Computed values

Task: estimate the GGA-PBEsol result for cubic Ba₂MgTeO₆ [Fm3̄m] (remark: doubtful).
Answer: theoretical smallest valence-to-conduction band gap at the same k-point 2.085 eV

Task: estimate the rev-vdW-DF2 result for akimotoite (MgSiO3) [R-3] (-1.5% uniaxial strain along [1-100]).
Answer: theoretical smallest valence-to-conduction band gap at the same k-point 6.348 eV
When unstrained MgSiO3 (enstatite, Pbca) is measured, the band gap is 8.8 eV (300 K, normal-incidence specular reflectance).

Task: estimate the r²SCAN result for monoclinic AuAsO₂ [P2₁/m] ((001)-plane biaxial strain: +1.6%, cell clamped out of plane) (remark: doubtful: this method may have relaxed the cell to another structure than the given one).
Answer: theoretical smallest valence-to-conduction band gap at the same k-point 2.201 eV

Task: estimate the HSEsol result for rhombohedral Al₃B₂P₃As₂ [R3m].
Answer: theoretical smallest valence-to-conduction band gap at the same k-point 1.357 eV, hole effective mass mh* harmonically averaged over directions 0.350 m₀, VRH shear modulus G 62.91 GPa, E_Hill 157.0 GPa, elastic stiffness c11 185.9 GPa and elastic stiffness c12 52.31 GPa

Q: What does WC give for rhombohedral LuAlCO [R3̄m]?
A: The theoretical smallest valence-to-conduction band gap at the same k-point is 1.320 eV.

Task: estimate the DFT-LDA result for monoclinic ordered CdSiP₁.₅As₀.₅ [C2] (lattice fixed to that of Mg₂Si₂P₃As).
Answer: theoretical smallest valence-to-conduction band gap at the same k-point 0.847 eV

Task: estimate the LC-ωPBE result for tetragonal GaAl₂BN₄ [I4̄2m] (at 9 GPa).
Answer: theoretical smallest valence-to-conduction band gap at the same k-point 9.541 eV

Q: What does HSE06+D3(BJ) give for hexagonal TiS₂ [P6₃mc]?
A: The theoretical smallest valence-to-conduction band gap at the same k-point is 1.054 eV.

Task: estimate the TASK result for monoclinic ordered Ga₀.₅Al₁.₅NP [Pm].
Answer: theoretical smallest valence-to-conduction band gap at the same k-point 1.942 eV

Task: estimate the GGA-PBEsol result for trigonal ordered LiSr₀.₅Ca₀.₅Sb [P3̄m1].
Answer: theoretical smallest valence-to-conduction band gap at the same k-point 0.860 eV

Task: estimate the SCAN0 result for tetragonal ordered Hf₀.₅Zr₀.₅O₂ [P4̄m2] (strained +4.5% in shear between [001] and [110]).
Answer: theoretical smallest valence-to-conduction band gap at the same k-point 7.195 eV

Q: What does HSE give for tetragonal K₂NaNbSe₄ [I4̄2m]?
A: The theoretical smallest valence-to-conduction band gap at the same k-point is 2.385 eV and the hole effective mass mh* harmonically averaged over directions is 0.872 m₀.

Q: What does GLLB-SC give for MgC2 [P42/mnm]?
A: The theoretical smallest valence-to-conduction band gap at the same k-point is 4.631 eV.

Q: What does HSE give for orthorhombic Cd₄SnS₃Se₂ [Imm2] (lattice fixed to that of Pb₄SnS₃Se₂) (remark: doubtful)?
A: The theoretical smallest valence-to-conduction band gap at the same k-point is 1.739 eV.

Task: estimate the AM05 result for rhombohedral MgGeN₂ [R3̄m] ((101̄0)-plane biaxial strain: +3%, cell clamped out of plane).
Answer: theoretical smallest valence-to-conduction band gap at the same k-point 2.483 eV
Experiment gives MgGeN2 (Pna21) a band gap of 4.28 eV (film, optical transmittance).

Q: What does r²SCAN give for MgHgBeS3 [Imm2] (-4.5% biaxial strain in the (001) plane)?
A: The theoretical smallest valence-to-conduction band gap at the same k-point is 1.898 eV.

Q: What does HSEsol give for ZrSe2 [R-3m] (+1.5% biaxial strain in the (0001) plane)?
A: The theoretical smallest valence-to-conduction band gap at the same k-point is 1.835 eV.
As measured, unstrained ZrSe2 (P-3m1) has a smallest direct gap of 1.61 eV.

Task: estimate the r2SCAN50 result for Mg4ZnO5 [R-3m].
Answer: theoretical smallest valence-to-conduction band gap at the same k-point 8.937 eV

Task: estimate the HSE result for cubic ordered VCoSi₀.₂₅Ge₀.₇₅ [P4̄3m] (at 8 GPa).
Answer: theoretical smallest valence-to-conduction band gap at the same k-point 1.982 eV

Task: estimate the HISS+SOC result for orthorhombic Ga₄NP₂As [Pmm2].
Answer: theoretical smallest valence-to-conduction band gap at the same k-point 1.319 eV

Task: estimate the GW (G₀W₀@r2SCAN) result for triclinic ZnScAlSe₃Te [P1].
Answer: theoretical smallest valence-to-conduction band gap at the same k-point 2.995 eV

Q: What does HSE give for Al5AsSb4 [I-4m2]?
A: The theoretical smallest valence-to-conduction band gap at the same k-point is 1.586 eV.

Task: estimate the HLE17 result for tetragonal Al₄N₃P [I4̄2m].
Answer: theoretical smallest valence-to-conduction band gap at the same k-point 2.091 eV

Q: What does evGW0@r2SCAN give for monoclinic AgP₂ [P2₁/c] ((100) in-plane biaxial strain of +2%)?
A: The theoretical smallest valence-to-conduction band gap at the same k-point is 1.299 eV.